First-principles data

crystal & symmetry & case & theory & remark & result & expt. \\
\hline
tetragonal ScCrO4 & I41/amd & spins ferromagnetic & DFT (LDA) & doubtful: it includes the strain energy of another functional's geometry & ΔHf -2.8 eV/atom & - \\
trigonal VSeTe & P3m1 & - & r²SCAN+rVV10 & - & net magnetization 0.4 μB per atom & - \\
cubic TaCo2Al & Fm-3m & +2% biaxial strain in the (110) plane & WC & - & DOS within ~0.2 eV of EF 0.369 states/eV per atom; mean magnitude of the group velocity on the Fermi surface 3.115 10⁵ m/s; spin polarisation near the Fermi level 37.49 %; largest atomic spin magnetic moment 0.989 μ_B; magnetocrystalline anisotropy K per atom (K > 0 for an easy axis) -0.041 meV/atom; uniaxial magnetocrystalline anisotropy constant Ku (positive for easy axis) -0.495 MJ/m³ & unstrained TaCo2Al (Fm-3m): ordered moment 0.75 μB (for Co) \\
tetragonal VRh8 & I4/mmm & at 9 GPa & PET-OMAD-S (machine-learned potential) & - & volume per atom 13 Å3/atom & - \\
trigonal Fe7Pd3 & P3m1 & on the lattice of Fe7Co3 & vdW-DF2 & - & net magnetization 1.8 μB per atom & - \\
triclinic C4H5N3O2 & P1 & at 3 GPa & r²SCAN+D3(BJ) & - & calculated smallest valence-to-conduction band gap at the same k-point 2.268 eV & - \\
Ge2S3Te & - & 2D sheet & r²SCAN+rVV10 & - & DOS within ~0.2 eV of EF 0.210 states/eV per atom & - \\
orthorhombic PbNb6O16 & Amm2 & - & MACE-MPA-0 (machine-learned potential) & - & frequency of the lowest Γ-point optical mode (negative values denote imaginary frequencies) -243.7 cm^-1 & - \\
orthorhombic CBrN & Pmmn & at 1.5 GPa & rVV10 & - & volume per atom 19 Å3/atom & - \\
rhombohedral Ba3Sc4O9 & R3 & on the lattice of Sr3Sc4O9 & DFT-PBEsol & doubtful & average electron effective mass 0.69 m0 & - \\
L12 Pt3Al & - & +1.6% biaxial strain in the (110) plane & DFT-PBEsol & - & DOS within ~0.2 eV of EF 0.675 states/eV per atom; mean magnitude of the group velocity on the Fermi surface 3.815 10⁵ m/s; elastic strain energy 10.06 meV/atom; ⟨σ∥⟩ (tension positive) 6.714 GPa & - \\
YScO3 & Pmn21 & - & optB86b-vdW & - & calculated electronic band gap 2.2 eV & YScO3 (phase not stated): band gap 5.8 eV (film, co-sputtered on Ge) \\
Ga2Al4N3As3 & Cm & - & DFT (r2SCAN) & - & DOS within ~0.4 eV of EF 0.071 states/eV per atom & - \\
Li2MoSe4 & Fd-3m & - & B3PW91 & - & calculated smallest valence-to-conduction band gap at the same k-point 1.460 eV & - \\
monoclinic Rh2CuAl & P2/m & on the lattice of Ni2CuAl & DFT-PBEsol & - & calculated electronic band gap 0.0 eV & - \\
monoclinic AsSb & C2/m & - & DFT-PBEsol & - & DOS within ~0.2 eV of EF 0.081 states/eV per atom; Hill shear modulus 32.06 GPa; Hill-averaged Young's modulus 78.89 GPa; Hill-averaged Poisson ratio 0.230; longitudinal acoustic velocity (polycrystalline average) 3.761 km/s; speed of sound (shear waves, polycrystal) 2.227 km/s & - \\